Mg2GaVP4 (I-4), neutral Ga-on-V antisite, 32-atom cell, from the pure elements | GGA-PBEsol | E<sub>f</sub> 0.93 eV
ScInN2, (11-20) film, about 7 Å thick, with Ga for the outermost Sc | GGA-PBEsol | calculated E<sub>g</sub>^dir 1.365 eV
α-GeSe | HSE06@PBE | calculated energy band gap 1.16 eV; vs lab value: band gap 1.0 eV (single crystal, optical absorption)
As1 Ba1 Cd1 F1 (P4/nmm, no. 129) | DFT-LDA (remark: doubtful: it includes the strain energy of another functional's geometry) | formation enthalpy -1.93 eV per atom